Formula, Symmetry, System, Method, Result, measured
tetragonal iron disilicide, -, -2% uniaxial strain along [001], rVV10, volume 12.6 Å^3/atom, unstrained FeSi2 (P4/mmm): volume 12.88 Å³/atom (diffraction)
Ba3InN3, P63/m, on the lattice of Ba3GaN3, optB86b-vdW, calculated band-gap energy 0.24 eV, -